{"compound": "NaCl-type ScAs", "method": "DFT (r2SCAN)", "D(E_F) [states/eV per atom]": 0.107, "Hill-averaged shear modulus G_H [GPa]": 61.01, "Young's modulus E in the Hill approximation [GPa]": 149.9, "c11 [GPa]": 204.5, "c12 [GPa]": 35.89, "c44 [GPa]": 49.03}
{"compound": "AuZn", "space_group": "P63/mmc", "method": "DFT-PBE", "DOS within ~0.2 eV of E_F [states/eV per atom]": 0.260, "Fermi velocity averaged over the Fermi surface [10⁵ m/s]": 10.53}
{"compound": "PtNiSn₂", "space_group": "P-3m1, no. 164", "method": "optB86b-vdW", "DOS within ~0.2 eV of E_F [states/eV per atom]": 0.441, "Fermi velocity averaged over the Fermi surface [10⁵ m/s]": 8.180}
{"compound": "MoZrCN", "space_group": "P4/mmm, no. 123", "method": "AM05", "calculated E_g [eV]": 0.0}
{"compound": "HfVO₄", "space_group": "I-4m2, no. 119", "method": "DFT (r2SCAN)", "remark": "doubtful: it includes the strain energy of another functional's geometry", "formation enthalpy [eV per atom]": -3.2}
{"compound": "ZrPtSe₄", "space_group": "P2/m, no. 10", "system": "+1.5% uniaxial strain along [100]", "method": "DFT (LDA)", "cell volume per atom [Å³/atom]": 22}
{"compound": "In2Ga2Al3P7", "space_group": "I-4m2", "method": "SevenNet-l3i5 (machine-learned potential)", "formation enthalpy [eV per atom]": -0.5}
{"compound": "In₄GaAlN₆", "space_group": "Cm, no. 8", "system": "-1% uniaxial strain along [001]", "method": "PET-OMAD-S (machine-learned potential)", "elastic strain energy [meV per atom]": 0.676, "longitudinal stress in uniaxial tension (+) or compression (−) [GPa]": -1.593}
{"compound": "wurtzite MgTe", "method": "PBE+D3", "cell volume per atom [Å³/atom]": 33, "observed": "volume = 33.00 Å³/atom (diffraction)"}
{"compound": "CoNiAl₂", "space_group": "Pmn2₁, no. 31", "method": "BLYP", "calculated E_g [eV]": 0.0}
{"compound": "Sb₂Se₂Te", "system": "ultrathin sheet, -3% biaxial strain in its plane", "method": "DFT (r2SCAN)", "elastic strain energy [meV per atom]": 16.64, "average in-plane stress σ_2D (+ tensile, − compressive) [N/m]": -3.129}
{"compound": "ZnP4", "space_group": "P21/c", "method": "DFT-PBEsol", "formation enthalpy [eV per atom]": -0.1}